Calculated properties

Au2 In1 Sb1 (Pm), +0.75% uniaxial deformation along [010] / WC / computed band gap Eg 0.0 eV
As1 Ga4 N1 P2 (I-42m) / r²SCANh / computed band gap Eg 1.6 eV
HfZr2Rh6Ga3 (Immm), at 2.5 GPa / DFT (r2SCAN) / largest Ga–ligand distance in the first coordination shell 2.973 Å / ΔV/V -1.212 %
Al2 Ge2 O7 (C2/m) / SevenNet-0 (machine-learned potential) / formation energy per atom -2.2 eV per atom
N2 Ni1 Si4 Sr2 Zn3 (C222) / hybrid DFT (HSE06) / formation energy per atom -0.5 eV per atom
Ag3 La2 Pt4 Zn1 (C222) / hybrid DFT (HSE06) / volume per atom 21 Å3/atom
Mo2NiRh (Cmmm) / PET-OMat-S (machine-learned potential) / volume per atom 14 Å3/atom
CrCo2 (Immm) / DFT (r2SCAN) (remark: doubtful) / volume per atom 11 Å3/atom
zirconium monoarsenide (R3m) / hybrid DFT (HSE06) / computed band gap Eg 0.0 eV [measured: ZrAs (P63/mmc): band gap 0 eV (metallic, no gap)]
Cu1 Pb2 S3 (Immm) / hybrid DFT (HSE06) / density of electronic states g(E) within roughly 0.2 eV on either side of the Fermi level 0.104 states/eV per atom / arithmetic mean of the Voigt and Reuss shear moduli 25.24 GPa / isotropic Young's modulus in the Voigt–Reuss–Hill (VRH) scheme 66.05 GPa / Poisson's ratio νH in the Hill approximation 0.308 / longitudinal sound speed in the polycrystalline material 3.636 km s⁻¹ / transverse sound velocity vt of the polycrystalline aggregate 1.914 km s⁻¹
B1 C1 In2 Ir2 Ni4 (I4/mmm) / optB88-vdW (remark: doubtful: it includes the strain energy of another functional's geometry) / formation energy per atom -0.1 eV per atom
B2 PdCu, (111) plane strained biaxially by -1% / DFT-LDA / density of electronic states g(E) within roughly 0.2 eV on either side of the Fermi level 0.961 states/eV per atom / average Fermi velocity 3.162 10⁵ m/s / E(ε) − E(0) 3.019 meV atom⁻¹ / average in-plane normal stress (+ tensile, − compressive) -3.888 GPa
Au2In (I4/mmm) / MACE-MPA-0 (machine-learned potential) (remark: without LO-TO splitting) / highest phonon wavenumber at q = 0 (without LO–TO splitting) 140 cm-1
dihafnium sulfide (P63/mmc), (0001) plane strained biaxially by +0.75% / DFT (r2SCAN) / strain perpendicular to the (0001) plane -0.471 %
Ca2ScBiO6 (R-3) / DFT (r2SCAN) / conduction-band effective mass 0.77 m_0
MnGaGe (P4/nmm), -2.4% uniaxial strain along [100] / BEEF-vdW (remark: doubtful) / E(ε) − E(0) 2.896 meV atom⁻¹ / tension-positive uniaxial stress -2.277 GPa
MgZn3SeS2Te (Amm2) / DFT (PBEsol) / bulk modulus 61 GPa
CdHgZnTe3 (Imm2) / Stillinger-Weber (force field) / bulk modulus 46 GPa
RbAgS (P-6m2) / hybrid DFT (HSE06) / computed smallest direct gap 1.373 eV
Mn3 Rh1 (Pm-3m), (001) plane strained biaxially by +2.25% / DFT (PBEsol) (remark: doubtful) / density ρ 9.383 g/cm^3 / mean distance to the closest neighbouring atom 2.554 Å / min. Mn–1NN distance 2.554 Å / largest Mn–ligand distance in the first coordination shell 2.568 Å / strain perpendicular to the (001) plane 1.126 %
lead(II) metasilicate (Pm-3m), (001) plane strained biaxially by -4.5% / DFT (r2SCAN) (remark: doubtful: two programs disagree under PBEsol) / optical birefringence (extraordinary minus ordinary) -0.048 [measured: unstrained PbSiO3 (alamosite, P2/c): size of the birefringence 0.021 (single crystal, at 589 nm)]
Ca1 Cd1 Se2 (R-3m) / PBEsol+D3(BJ) / formation energy per atom -1.2 eV per atom
C1 N1 Ru1 Ti1 (Pmm2) / r²SCAN+SOC / density of electronic states g(E) within roughly 0.2 eV on either side of the Fermi level 0.578 states/eV per atom / average Fermi velocity 2.115 10⁵ m/s
LiCd2AlO4 (I-42m) / DFT (PBEsol) / conduction-band effective mass 0.27 m_0